First-principles data

CsICl2 (space group No. 166)
functional: HSEsol
E_f: -1.22 eV/atom
observed: formation enthalpy -511 kJ/mol (powder, reaction calorimetry with aqueous silver nitrate)

GeF2 (space group No. 62)
functional: r²SCAN+rVV10
calculated energy gap: 4.38 eV